First-principles data

DFT-r2SCAN gives Li3Ho5S8 in I4/mmm, no. 139 a ρ of 5.72 g/cm3, an energy relative to competing phases of 9 meV atom⁻¹ and a N(E_F) of 0.18 per eV per atom. DFT-r2SCAN predicts that NaMgF3 in Pnma has a ΔH_f of -3.51 eV per atom. Experiment gives it a formation enthalpy of -1702 kJ/mol (powder, 298 K, precipitation calorimetry). a photovoltaic cell's simulation (drift-diffusion, with HSE06's gap and AMSET on r2SCAN's bands) gives stannite Cu2ZnSiTe4 a η_PV (520 nm laser illumination) of 16.2 %, a fill factor (FF) under a 520 nm laser of 74 % and an open-circuit voltage (V_OC) at a laser wavelength of 520 nm of 0.54 V. r2SCAN+rVV10 predicts that Ag3BiTe4 in I-42m, no. 121 has a volume per atom of 33.3 Å3/atom. derived from the RPA on the volume (on r2SCAN's orbitals) gives K2WO4 in C2/m, no. 12 a mass density ρ within the random phase approximation (RPA) of 4.28 g/cm3. As measured, K2WO4 (C2/m) has a density of 4.208 g/cm³ (monoclinic). r2SCAN+rVV10 predicts that the (110) surface of CuGaTeS in Cc has a surface energy per unit area of 0.59 J/m2. DFT-r2SCAN predicts that Ta4NbGeB2 in I4/mcm, no. 140 has a volume per atom of 14.2 Å3/atom. DFT-r2SCAN predicts that TiMnPt2 in P4/mmm has a ΔH_f of -0.86 eV per atom. a photovoltaic cell's simulation (drift-diffusion, with HSE06's gap and AMSET on r2SCAN's bands) predicts that Sc2Se3 in Fddd has a η_cell under lamp irradiation of 3.6 %, a fill factor under lamp illumination of 60 %, an I_sc per watt of incident lamp light of 195 mA/W and an open-circuit voltage under lamp illumination of 0.31 V. DFT-r2SCAN gives a (10-10)-oriented surface of Sm3FeAlS7 in P63, no. 173 (remark: 4f levels left out) an E_vac − E_VBM of 4.97 eV. DFT-HSE06 predicts that Y2CrSbO7 in Imma, no. 74 has a ΔH_f of -2.76 eV per atom. derived from r2SCAN and from AFQMC on cohesion (with the RPA's size correction) predicts that ZnAl2S4 in Fd-3m, no. 227 has a cohesive energy per unit volume (AFQMC) of 0.2349 eV/Å³.